C₃H₄ON₂S (space group P1̄)
functional: r2SCAN+rVV10
oxygen electric field gradient (V_zz): -14.6 ×10²¹ V/m²
EFG asymmetry (O): 0.27
O quadrupolar coupling constant C_Q (absolute value): 9.02 MHz
maximum oxygen nuclear quadrupole resonance (NQR) frequency: 2.67 MHz
sulfur electric field gradient (V_zz): 20.1 ×10²¹ V/m²
EFG asymmetry (S): 0.69

SrPd₂As₂ (space group P4/nmm)
functional: DFT (r2SCAN)
strontium electric field gradient (V_zz): 0.14 ×10²¹ V/m²
EFG asymmetry (Sr): 0.00
Sr quadrupolar coupling constant C_Q (absolute value): 1.06 MHz
maximum strontium nuclear quadrupole resonance (NQR) frequency: 0.177 MHz

Ti₃Zn (space group Pm3̄n)
functional: DFT (r2SCAN)
titanium electric field gradient (V_zz): 4.52 ×10²¹ V/m²
EFG asymmetry (Ti): 0.01
Ti quadrupolar coupling constant C_Q (absolute value): 27.0 MHz
maximum titanium nuclear quadrupole resonance (NQR) frequency: 5.79 MHz
zinc electric field gradient (V_zz): -0.14 ×10²¹ V/m²
EFG asymmetry (Zn): 0.13

Sc₅Ti (space group Cmmm)
functional: DFT (r2SCAN)
titanium electric field gradient (V_zz): 0.35 ×10²¹ V/m²
EFG asymmetry (Ti): 0.87
Ti quadrupolar coupling constant C_Q (absolute value): 2.10 MHz
maximum titanium nuclear quadrupole resonance (NQR) frequency: 0.414 MHz

NaMnBO₃ (space group C2/c)
functional: r2SCAN+U
sodium electric field gradient (V_zz): 1.11 ×10²¹ V/m²
EFG asymmetry (Na): 0.19
Na quadrupolar coupling constant C_Q (absolute value): 2.78 MHz
maximum sodium nuclear quadrupole resonance (NQR) frequency: 1.40 MHz
manganese electric field gradient (V_zz): -2.22 ×10²¹ V/m²
EFG asymmetry (Mn): 0.81

Zr₂NiRhCu₂In₂ (space group P4̄m2)
functional: DFT (r2SCAN)
zirconium electric field gradient (V_zz): -1.52 ×10²¹ V/m²
EFG asymmetry (Zr): 0.91
Zr quadrupolar coupling constant C_Q (absolute value): 6.48 MHz
maximum zirconium nuclear quadrupole resonance (NQR) frequency: 1.74 MHz
nickel electric field gradient (V_zz): -0.02 ×10²¹ V/m²
rhodium electric field gradient (V_zz): 0.47 ×10²¹ V/m²

Ta₄CoP (space group P4/mcc)
functional: DFT (r2SCAN)
tantalum electric field gradient (V_zz): 13.9 ×10²¹ V/m²
EFG asymmetry (Ta): 0.62
Ta quadrupolar coupling constant C_Q (absolute value): 1068 MHz
maximum tantalum nuclear quadrupole resonance (NQR) frequency: 220 MHz
cobalt electric field gradient (V_zz): 2.32 ×10²¹ V/m²
EFG asymmetry (Co): 0.00

CaRu₂GeC (space group Cmcm)
functional: DFT (r2SCAN)
carbon electric field gradient (V_zz): -3.23 ×10²¹ V/m²
EFG asymmetry (C): 0.29

MgPt6Sb (space group Fm-3m)
functional: DFT (r2SCAN)
magnesium electric field gradient (V_zz): 0.00 ×10²¹ V/m²
antimony electric field gradient (V_zz): 0.00 ×10²¹ V/m²

HfZr₃Al₈ (space group R3m)
functional: DFT (r2SCAN)
hafnium electric field gradient (V_zz): -0.48 ×10²¹ V/m²
EFG asymmetry (Hf): 0.00
Hf quadrupolar coupling constant C_Q (absolute value): 39.5 MHz
maximum hafnium nuclear quadrupole resonance (NQR) frequency: 8.46 MHz

KSnAs (space group P63mc)
functional: r2SCAN+rVV10
potassium electric field gradient (V_zz): -1.01 ×10²¹ V/m²
EFG asymmetry (K): 0.00
K quadrupolar coupling constant C_Q (absolute value): 1.47 MHz
maximum potassium nuclear quadrupole resonance (NQR) frequency: 0.735 MHz
tin electric field gradient (V_zz): -16.9 ×10²¹ V/m²
EFG asymmetry (Sn): 0.00

LaCoNiSi₂ (space group I4̄m2)
functional: DFT (r2SCAN)
lanthanum electric field gradient (V_zz): -2.96 ×10²¹ V/m²
EFG asymmetry (La): 0.00
La quadrupolar coupling constant C_Q (absolute value): 14.8 MHz
maximum lanthanum nuclear quadrupole resonance (NQR) frequency: 3.16 MHz
cobalt electric field gradient (V_zz): -3.50 ×10²¹ V/m²
EFG asymmetry (Co): 0.00

Tm₅Sb₃ (space group P6₃/mcm)
functional: r2SCAN+rVV10
antimony electric field gradient (V_zz): 6.38 ×10²¹ V/m²
EFG asymmetry (Sb): 0.13
Sb quadrupolar coupling constant C_Q (absolute value): 83.7 MHz
maximum antimony nuclear quadrupole resonance (NQR) frequency: 25.0 MHz

La2Rh4PtSb3 (space group P-4m2)
functional: DFT (r2SCAN)
lanthanum electric field gradient (V_zz): 6.27 ×10²¹ V/m²
EFG asymmetry (La): 0.05
La quadrupolar coupling constant C_Q (absolute value): 31.2 MHz
maximum lanthanum nuclear quadrupole resonance (NQR) frequency: 6.69 MHz

Sc₃MnCu₂ (space group P4/mmm)
functional: DFT (r2SCAN)
manganese electric field gradient (V_zz): -1.08 ×10²¹ V/m²
EFG asymmetry (Mn): 0.60
Mn quadrupolar coupling constant C_Q (absolute value): 8.58 MHz
maximum manganese nuclear quadrupole resonance (NQR) frequency: 2.42 MHz
copper electric field gradient (V_zz): 0.28 ×10²¹ V/m²
EFG asymmetry (Cu): 0.33

LaBiO3 (space group P21/c)
functional: DFT (r2SCAN)
lanthanum electric field gradient (V_zz): -21.9 ×10²¹ V/m²
EFG asymmetry (La): 0.63
La quadrupolar coupling constant C_Q (absolute value): 109 MHz
maximum lanthanum nuclear quadrupole resonance (NQR) frequency: 22.4 MHz
bismuth electric field gradient (V_zz): -46.7 ×10²¹ V/m²
EFG asymmetry (Bi): 0.26

K₃YSb₂Te₆ (space group C2/m)
functional: r2SCAN+rVV10
yttrium electric field gradient (V_zz): 1.42 ×10²¹ V/m²
EFG asymmetry (Y): 0.04
antimony electric field gradient (V_zz): -1.08 ×10²¹ V/m²
EFG asymmetry (Sb): 0.02
Sb quadrupolar coupling constant C_Q (absolute value): 14.2 MHz
maximum antimony nuclear quadrupole resonance (NQR) frequency: 4.26 MHz

MgGaBO₄ (space group Cmcm)
functional: DFT (r2SCAN)
magnesium electric field gradient (V_zz): 0.86 ×10²¹ V/m²
EFG asymmetry (Mg): 0.33
Mg quadrupolar coupling constant C_Q (absolute value): 4.14 MHz
maximum magnesium nuclear quadrupole resonance (NQR) frequency: 1.22 MHz
gallium electric field gradient (V_zz): -8.22 ×10²¹ V/m²
EFG asymmetry (Ga): 0.98

Tl₂In₃I₅ (space group C2/m)
functional: r2SCAN+rVV10
thallium electric field gradient (V_zz): -0.35 ×10²¹ V/m²
EFG asymmetry (Tl): 0.59

MgAgIn₂ (space group I4/mmm)
functional: DFT (r2SCAN)
magnesium electric field gradient (V_zz): 0.41 ×10²¹ V/m²
EFG asymmetry (Mg): 0.00
Mg quadrupolar coupling constant C_Q (absolute value): 1.97 MHz
maximum magnesium nuclear quadrupole resonance (NQR) frequency: 0.591 MHz

TiO₂(H)
functional: DFT (r2SCAN)
titanium electric field gradient (V_zz): -2.49 ×10²¹ V/m²
EFG asymmetry (Ti): 0.93
Ti quadrupolar coupling constant C_Q (absolute value): 14.9 MHz
maximum titanium nuclear quadrupole resonance (NQR) frequency: 2.89 MHz
experiment: TiO2 (I41/amd): quadrupole coupling 4.79 MHz (for Ti, for ⁴⁹Ti, at room temperature, by nuclear magnetic resonance, on a powder); TiO2 (P42/mnm): field gradient asymmetry 0.19 (for Ti, at room temperature, by nuclear magnetic resonance, on a powder)

Er₂CdGe₂ (space group P4/mbm)
functional: DFT (r2SCAN)
cadmium electric field gradient (V_zz): -3.55 ×10²¹ V/m²
EFG asymmetry (Cd): 0.00
germanium electric field gradient (V_zz): -11.4 ×10²¹ V/m²
EFG asymmetry (Ge): 0.41
Ge quadrupolar coupling constant C_Q (absolute value): 54.0 MHz
maximum germanium nuclear quadrupole resonance (NQR) frequency: 8.87 MHz

BaTaV2O8 (space group P1)
functional: r2SCAN+U
barium electric field gradient (V_zz): -12.7 ×10²¹ V/m²
EFG asymmetry (Ba): 0.28
Ba quadrupolar coupling constant C_Q (absolute value): 72.5 MHz
maximum barium nuclear quadrupole resonance (NQR) frequency: 36.7 MHz
tantalum electric field gradient (V_zz): -9.02 ×10²¹ V/m²
EFG asymmetry (Ta): 0.67

Y₂Sc₂C₃ (space group C2/m)
functional: DFT (r2SCAN)
yttrium electric field gradient (V_zz): 16.2 ×10²¹ V/m²
EFG asymmetry (Y): 0.15
scandium electric field gradient (V_zz): -6.19 ×10²¹ V/m²
EFG asymmetry (Sc): 0.70
Sc quadrupolar coupling constant C_Q (absolute value): 33.0 MHz
maximum scandium nuclear quadrupole resonance (NQR) frequency: 6.69 MHz